{"formula": "HfCl2", "sg": "Fm-3m", "xc": "AM05", "mean density of states in a window of roughly ±0.2 eV centred on EF [states/eV per atom]": 1.273, "⟨vF⟩ [10⁵ m/s]": 2.067}
{"formula": "rock-salt TiN", "sg": "Fm-3m", "xc": "DFT-PBE", "mean density of states in a window of roughly ±0.2 eV centred on EF [states/eV per atom]": 0.408, "⟨vF⟩ [10⁵ m/s]": 7.231, "directionally averaged bare plasma frequency [eV]": 7.878, "mean ρ0 × λ over crystal directions [10⁻¹⁶ Ω m²]": 5.957, "lab value": "plasma energy 7 eV"}
{"formula": "α-MoB2", "sg": "P6/mmm", "case": "at 15 gigapascals", "xc": "DFT-PBE", "mean density of states in a window of roughly ±0.2 eV centred on EF [states/eV per atom]": 0.470, "⟨vF⟩ [10⁵ m/s]": 6.719}
{"formula": "SrRh2P2", "sg": "I4/mmm", "xc": "DFT-PBE", "mean density of states in a window of roughly ±0.2 eV centred on EF [states/eV per atom]": 0.684}
{"formula": "B2 MgY", "case": "+2.4% [110] uniaxial strain", "xc": "DFT-PBEsol", "mean density of states in a window of roughly ±0.2 eV centred on EF [states/eV per atom]": 1.240, "⟨vF⟩ [10⁵ m/s]": 2.859, "directionally averaged bare plasma frequency [eV]": 3.764, "mean ρ0 × λ over crystal directions [10⁻¹⁶ Ω m²]": 11.65, "energy relative to the unstrained structure [meV per atom]": 2.885, "uniaxial tensile stress (negative in compression) [GPa]": 1.425}
{"formula": "B1 ScAs", "xc": "WC", "mean density of states in a window of roughly ±0.2 eV centred on EF [states/eV per atom]": 0.137, "directionally averaged bare plasma frequency [eV]": 3.106, "mean ρ0 × λ over crystal directions [10⁻¹⁶ Ω m²]": 37.75}
{"formula": "ordered Ta0.5Nb0.5C", "sg": "P-6m2", "xc": "DFT-PBEsol", "mean density of states in a window of roughly ±0.2 eV centred on EF [states/eV per atom]": 0.454, "⟨vF⟩ [10⁵ m/s]": 5.968, "directionally averaged bare plasma frequency [eV]": 6.376, "intraband plasma energy for polarisation parallel to the basal plane [eV]": 5.593, "Drude plasma energy ħω_p along the c axis [eV]": 7.705, "mean ρ0 × λ over crystal directions [10⁻¹⁶ Ω m²]": 8.466}
{"formula": "AuCu3-type YIn3", "sg": "Pm-3m", "case": "-4.5% (001) biaxial strain", "xc": "DFT-PBEsol", "mean density of states in a window of roughly ±0.2 eV centred on EF [states/eV per atom]": 0.510, "directionally averaged bare plasma frequency [eV]": 6.258, "intraband plasma energy for polarisation parallel to the basal plane [eV]": 6.479, "Drude plasma energy ħω_p along the c axis [eV]": 5.791, "mean ρ0 × λ over crystal directions [10⁻¹⁶ Ω m²]": 11.55, "resistivity–mean free path product in the basal plane [10⁻¹⁶ Ω m²]": 10.84}
{"formula": "Pd", "case": "at 6 gigapascals", "xc": "AM05", "mean density of states in a window of roughly ±0.2 eV centred on EF [states/eV per atom]": 2.077, "⟨vF⟩ [10⁵ m/s]": 3.062, "directionally averaged bare plasma frequency [eV]": 7.670, "mean ρ0 × λ over crystal directions [10⁻¹⁶ Ω m²]": 3.965, "lab value": "Pd (Fm-3m) at ambient pressure: plasma energy 5.46 eV (Drude fit by eye to infrared optical constants)"}
{"formula": "CdO", "sg": "Fm-3m", "case": "+2.4% uniaxial strain along [111]", "xc": "SCAN", "mean density of states in a window of roughly ±0.2 eV centred on EF [states/eV per atom]": 0.016}
{"formula": "AuIn2", "sg": "Fm-3m", "xc": "DFT-PBEsol", "mean density of states in a window of roughly ±0.2 eV centred on EF [states/eV per atom]": 0.349, "⟨vF⟩ [10⁵ m/s]": 11.30, "directionally averaged bare plasma frequency [eV]": 7.397, "mean ρ0 × λ over crystal directions [10⁻¹⁶ Ω m²]": 11.13}
{"formula": "B19 WIr", "sg": "Pmma", "xc": "DFT (r2SCAN)", "mean density of states in a window of roughly ±0.2 eV centred on EF [states/eV per atom]": 0.587, "⟨vF⟩ [10⁵ m/s]": 6.035, "directionally averaged bare plasma frequency [eV]": 6.730, "mean ρ0 × λ over crystal directions [10⁻¹⁶ Ω m²]": 7.394}